DFT results

MS2 run on cubic vacancy-ordered double perovskite Rb2TeI6 finished: length of lattice vector a = 11.720 angstrom
PBE+D3 run on UN (uranium nitride) [Fm-3m] finished: length of lattice vector a = 4.829 angstrom [measured: a = 4.88 Å (face-centred cubic)]
DFT-PBE run on RbPb2Br5 (rubidium lead bromide) [I4/mcm] finished: length of lattice vector a = 8.566 angstrom, cell length c = 15.354 angstrom [measured: a = 8.445, c = 14.593 Å (tetragonal (NH4)Pb2Br5 type, 300 K, synchrotron X-ray powder diffraction)]
DFT (LDA) run on LaSbS2Br2 [P2_1/c] finished: length of lattice vector a = 8.647 angstrom, length of lattice vector b = 9.032 angstrom, cell length c = 16.558 angstrom, interaxial angle β = 104.65 degrees
r²SCAN0 run on helvine (Be3Mn4Si3O12S) finished: length of lattice vector a = 8.252 angstrom [measured: a = 8.236 Å (diffraction)]
BEEF-vdW run on TmPt2 [Fd-3m] finished: length of lattice vector a = 7.680 angstrom [measured: a = 7.556 Å (diffraction)]
DFT-PBEsol run on Rb2Cu2TiS4 [P42/mcm] finished: length of lattice vector a = 5.523 angstrom, cell length c = 13.099 angstrom [measured: a = 5.605, c = 13.154 Å (153 K, diffraction)]
MS2 run on pyrite-type NiSe2 finished: length of lattice vector a = 5.998 angstrom [measured: a = 5.96 Å (pyrite)]
DFT-PBEsol run on CsDyZnTe3 (cesium dysprosium zinc telluride) [Cmcm] finished: length of lattice vector a = 4.338 angstrom, length of lattice vector b = 16.796 angstrom, cell length c = 11.487 angstrom [measured: a = 4.384, b = 16.709, c = 11.619 Å (153 K, diffraction, on the paper's own axes)]
r²SCAN-L run on D023 HfAl3 [I4/mmm] finished: length of lattice vector a = 3.971 angstrom, cell length c = 17.040 angstrom [measured: a = 3.89 Å (TiAl3 type (DO22), high-temperature form)]
r²SCAN+D3 run on CdSc2S4 [Fd-3m] finished: length of lattice vector a = 10.721 angstrom [measured: a = 10.733 Å (spinel)]
RPBE run on CaF2-type CoSi2 finished: length of lattice vector a = 5.390 angstrom [measured: a = 5.356 Å (CaF2 structure, 298 K)]
DFT-r2SCAN run on orthorhombic I finished: length of lattice vector a = 7.768 angstrom, length of lattice vector b = 4.603 angstrom, cell length c = 9.814 angstrom [measured: a = 4.79 Å (oC8, on the paper's own axes)]
B3LYP run on Tl2Cu2SnS4 [Ibam] finished: length of lattice vector a = 5.597 angstrom, length of lattice vector b = 11.688 angstrom, cell length c = 13.954 angstrom [measured: a = 5.379, b = 11.268, c = 13.413 Å (175 K, diffraction, on the paper's own axes)]
DFT (LDA) run on ThRh3 intermetallic [Pm-3m] finished: length of lattice vector a = 4.039 angstrom [measured: a = 4.173 Å (diffraction)]
SCAN run on zinc blende AlSb finished: length of lattice vector a = 6.166 angstrom [measured: a = 6.13 Å (zincblende, 293 K)]
r²SCAN+rVV10 run on BaZnF4 (barium zinc fluoride) [Cmc2_1] finished: length of lattice vector a = 4.214 angstrom, length of lattice vector b = 14.315 angstrom, cell length c = 5.762 angstrom [measured: a = 4.191, b = 14.513, c = 5.835 Å (10 K, synchrotron powder diffraction, on the paper's own axes)]
r²SCANh run on Os2Si3 (osmium silicide) [Pbcn] finished: length of lattice vector a = 11.153 angstrom, length of lattice vector b = 8.935 angstrom, cell length c = 5.575 angstrom [measured: a = 11.094, b = 8.927, c = 5.551 Å (diffraction, on the paper's own axes)]
PBE+D3 run on K2Mo3O10 (potassium molybdenum oxide) [C2/c] finished: length of lattice vector a = 14.146 angstrom, length of lattice vector b = 7.972 angstrom, cell length c = 8.855 angstrom, interaxial angle β = 99.31 degrees
vdW-DF3-opt2 run on zircon-type LuPO4 [I41/amd] finished: length of lattice vector a = 6.808 angstrom, cell length c = 5.981 angstrom [measured: a = 6.792, c = 5.954 Å (zircon)]
DFT-PBE run on OsSb2 (osmium antimonide) [Pnnm] finished: length of lattice vector a = 6.014 angstrom, length of lattice vector b = 6.764 angstrom, cell length c = 3.255 angstrom [measured: a = 5.912, c = 3.196 Å (on the paper's own axes)]
RPBE run on SmRh2 [Fd-3m] finished: length of lattice vector a = 7.670 angstrom [measured: a = 7.537 Å (powder X-ray diffraction at room temperature)]
vdW-DF3-opt2 run on pyrophanite (MnTiO3) finished: length of lattice vector a = 5.101 angstrom, cell length c = 14.157 angstrom [measured: a = 5.136, c = 14.279 Å (ilmenite, ceramic, 300 K, hexagonal setting, powder XRD)]
PBE+D3 run on CaF2 (calcium fluoride) [Fm-3m] finished: length of lattice vector a = 5.469 angstrom [measured: a = 5.46 Å (cubic)]